DFT results

1T-ZrS2 (P-3m1) was studied in r2SCAN+D3(BJ) (remark: doubtful: two programs disagree under rev-vdW-DF2), where its volume equals 22.7 A^3/atom.

Within r²SCAN, LuTaS4 (C2/c) (+0.5% uniaxial strain along [001]) is found to have a volume of 21.0 A^3/atom.

Na1 S2 Sc1 (P3̄m1) was studied in SCAN, where its volume equals 20.3 A^3/atom.

Pd3 Si2 Zr1 (P6/mmm) was studied in PET-OMat-S (machine-learned potential), where its volume equals 16.3 A^3/atom.

Within HSE, Nb1 Pd8 Pt2 Ta1 (C2/m) is found to have a volume of 15.2 A^3/atom.

Within r²SCAN, Cd1 Pd2 Pt1 (Cmmm) is found to have a volume of 15.9 A^3/atom.

When Ag1 K1 Se1 (P4/nmm) is measured, the volume is 25.84 Å³/atom (diffraction). Ag1 K1 Se1 (P4/nmm) was studied in r2SCANh, where its volume equals 26.0 A^3/atom.

Within SOGGA, As1 Nb1 P1 Ta1 (Pc) (+0.5% (010) biaxial strain) is found to have a volume of 16.3 A^3/atom.

CuAuGaBO4 (I-4) was studied in GGA-PBEsol, where its volume equals 10.5 A^3/atom.

Experimentally, Ba2 Ge1 S4 (Pnma) has a volume of 26.92 Å³/atom (diffraction). Within GGA-PBEsol, Ba2 Ge1 S4 (P2₁/m) is found to have a volume of 26.7 A^3/atom.

Ag1 In1 Se1 Te1 (I2₁2₁2₁) was studied in GGA-PBEsol, where its volume equals 30.1 A^3/atom.

Within vdW-DF, MgSbO2F (P21/m) is found to have a volume of 15.1 A^3/atom.

Within PBE0, In1 N5 Sc4 (Immm) is found to have a volume of 11.5 A^3/atom.

Lu1 N1 Ni1 Si1 (P4/nmm) was studied in PET-OMAD-S (machine-learned potential), where its volume equals 12.8 A^3/atom.

Within PET-OMat-S+D3(BJ) (machine-learned potential), GeSiO4 (I41md) (-2% uniaxial strain along [110]) is found to have a volume of 8.7 A^3/atom.

Nb3 Pd1 (Pm3̄n) was studied in r²SCAN, where its volume equals 17.3 A^3/atom.